Simulation summary

* Rb₂PdI₃Br (space group Amm2): r2SCAN+rVV10 effective mass of electrons 0.67 m0
* Y₃Rh₇Zn₂ (space group R3̄m): r²SCAN bare plasma frequency ω_pl 2.30 eV, root-mean-square Fermi velocity 2.28 ×10⁵ m/s, bulk resistivity × electron mean free path 23.9 ×10⁻¹⁶ Ω m², smallest intraband plasma frequency 1.98 eV, max. plasma freq. 2.44 eV, ρ × λ (best axis) 20.9 ×10⁻¹⁶ Ω m²
* CaZnF₄ (space group Cmc2₁): r²SCAN cell volume per atom 12.8 Å3/atom [measured: CaZnF4 (I41/a): volume = 13.00 Å³/atom (diffraction)]
* RbPtPaS₃ (space group Cmcm): r2SCAN+rVV10 electric field gradient V_zz at Rb 2.66 ×10²¹ V/m², electric field gradient asymmetry η at the rubidium nucleus 0.84, Rb NQCC (absolute value) 8.57 MHz, frequency of the uppermost Rb NQR line 4.76 MHz